Simulation summary

formula & symmetry & system & theory & remark & result & measured \\
\hline
CuInI4 & P-3m1 & - & PBE+D3(BJ) & - & density of states within about 0.4 eV of the Fermi level 0.782 states/eV per atom & - \\
zinc blende aluminum phosphide & - & - & GFN1-xTB (tight binding) & - & shear modulus (Hill average) 37.81 GPa; Young's modulus (Hill average) 95.88 GPa; elastic constant C11 102.2 GPa; elastic constant C12 52.27 GPa; elastic constant C44 49.95 GPa; Poisson's ratio (Hill average) 0.268 & - \\
Na$_{2}$PtZn & P4/mmm & - & GGA-PBE & doubtful & mean Fermi velocity 8.425 10⁵ m/s & - \\
FeCoNi & I4mm & - & GGA-PBE & - & formation energy 0.00 eV/atom & - \\
TiVCo$_{2}$Si$_{2}$ & P2$_{1}$/m & (001) biaxial strain, ε$_{∥}$ = +2%, ε$_{⊥}$ = 0 & MACE-MPA-0 (machine-learned potential) & - & energy relative to the unstrained cell 12.28 meV/atom; mean in-plane stress, positive in tension 7.441 GPa & - \\
ZrWTe$_{8}$ & P422 & +2.4% isotropic strain within the (001) plane & PET-MAD-S 1.6 (machine-learned potential) & - & volume 32.3 Å³/atom & - \\
ordered Ga$_{0.5}$Al$_{1.5}$O$_{3}$ & R3 & uniaxial strain ε = -3% along [0001] & GGA-PBE & - & lattice constant a 4.902 Å; lattice constant c 12.85 Å; density 4.596 g/cm³; mean distance to the nearest neighbour 1.880 Å; shortest distance from Al to its first shell of neighbours 1.872 Å; longest distance from Al to its first shell of neighbours 1.986 Å & - \\
HfTiC & R3m & - & MACE-MPA-0 (machine-learned potential) & - & bulk modulus 143 GPa & - \\
CoAuAl$_{3}$ & P3m1 & uniaxial strain ε = -2% along [0001] & MACE-MPA-0 (machine-learned potential) & - & energy relative to the unstrained cell 4.501 meV/atom; uniaxial stress, positive in tension -4.852 GPa & - \\
Na$_{2}$H$_{8}$AsPO$_{10}$ & Pm & at 9 GPa & r²SCAN & - & volume 8.3 Å³/atom & - \\
Pt$_{3}$PdGe$_{2}$Si$_{2}$ & Pm & at 8 GPa & r²SCAN & - & lattice constant a 5.600 Å; lattice constant b 3.570 Å; lattice constant c 6.026 Å; density 12.31 g/cm³; mean distance to the nearest neighbour 2.429 Å; shortest distance from Si to its first shell of neighbours 2.389 Å & - \\
Zn$_{2}$PI & R3m & at 0.5 GPa & GGA-PBEsol & - & lattice constant a 4.019 Å; lattice constant c 21.17 Å; density 4.855 g/cm³; mean distance to the nearest neighbour 2.388 Å; shortest distance from Zn to its first shell of neighbours 2.244 Å; longest distance from Zn to its first shell of neighbours 2.322 Å & - \\
vacancy-ordered double perovskite cesium hexachlorostannate & - & - & GGA-PBEsol & - & mean electron effective mass 0.55 m_e & - \\
HfSi$_{2}$O$_{6}$ & C222 & - & GGA-PBE & - & volume 17.1 Å³/atom & - \\
rock-salt SrSe & Fm-3m & - & GGA-PBE & - & bulk modulus 41 GPa & bulk modulus = 43 GPa (rock-salt) \\
platinum disulfide & P$\bar{3}$m1 & +2% isotropic strain within the (0001) plane & rVV10 & - & lowest optical phonon at the zone centre (negative if imaginary) 265.5 cm⁻¹ & - \\
Cd$_{3}$Hg$_{2}$S$_{3}$Se$_{2}$ & R3m & - & Stillinger-Weber (force field) & - & bulk modulus 59 GPa & - \\
Cu$_{6}$GaBi & P$\bar{6}$m2 & (0001) biaxial strain, ε$_{∥}$ = +1%, ε$_{⊥}$ = 0 & AM05 & - & calculated band gap 0.00 eV & - \\
Y$_{2}$OTe$_{2}$ & P$\bar{6}$m2 & uniaxial strain ε = -1% along [0001] & GGA-PBE & - & volume 27.8 Å³/atom & - \\
Sn$_{2}$GeSiO$_{8}$ & C2/m & - & GGA-PBE & - & hole mass (harmonic mean over directions) 1.440 m_e & - \\
ordered WS$_{1.25}$Se$_{0.75}$ & Pm & ordering with Pm symmetry, 46% of pairs unlike & GFN1-xTB (tight binding) & - & energy relative to the Pm order with 25% unlike pairs -2.031 meV/atom & - \\
NbMoN$_{2}$ & P$\bar{6}$m2 & at 10 GPa & GGA-PBEsol & - & change in volume -2.683 % & - \\
ordered ZnS$_{0.5}$Te$_{0.5}$ & P3m1 & sheared by +1.12% between the [1$\bar{1}$00] and [11$\bar{2}$0] axes & HSE & - & calculated band gap 1.28 eV & unstrained ZnS0.5Te0.5 (alloy): band gap = 2.36 eV \\
hcp ruthenium & - & sheared by +2.25% between the [0001] and [1$\bar{1}$00] axes & GFN1-xTB (tight binding) & - & lowest optical phonon at the zone centre (negative if imaginary) 154.7 cm⁻¹ & - \\
K$_{2}$AgCoF$_{6}$ & Fm$\bar{3}$m & - & GGA-PBEsol & doubtful: the average over energy may be far from the value at the Fermi level itself, and can even change the other way & density of states within about 0.2 eV of the Fermi level 0.981 states/eV per atom & - \\
Ba$_{2}$GdInSe$_{5}$ & Cmc2$_{1}$ & - & PBE+U & - & lattice constant a 4.324 Å; lattice constant b 19.21 Å; lattice constant c 13.45 Å & a = 4.269, b = 18.79, c = 13.269 Å (153 K, diffraction, on the paper's own axes) \\
PdFeGaAl & P4mm & - & GGA-PBEsol & - & formation energy -0.54 eV/atom & - \\
RuAl$_{2}$ & I4/mmm & - & GGA-PBEsol & - & lowest optical phonon at the zone centre (negative if imaginary) 252.6 cm⁻¹ & - \\
Ga$_{8}$SnGeO$_{16}$ & P$\bar{1}$ & -3% isotropic strain within the (010) plane & MACE-MPA-0+D3(BJ) (machine-learned potential) & - & volume 11.2 Å³/atom & - \\
Heusler Ni2FeSi & Fm-3m & - & r²SCAN & - & density of states within about 0.2 eV of the Fermi level 0.543 states/eV per atom; mean Fermi velocity 4.675 10⁵ m/s; spin polarisation near the Fermi level -28.77 %; largest spin moment on one atom 3.013 μB & - \\
potassium diiodoargentate & P$\bar{3}$m1 & - & PBE+D4 & - & mean electron effective mass 0.25 m_e & - \\
ordered Zr$_{0.5}$Ti$_{0.5}$Te$_{2}$ & - & 2D sheet, in-plane strain: -3%, biaxial & GGA-PBEsol & - & mean distance to the nearest neighbour 2.771 Å; height between the outermost atoms 3.730 Å; shortest distance from Te to its first shell of neighbours 2.752 Å; longest distance from Te to its first shell of neighbours 2.843 Å & - \\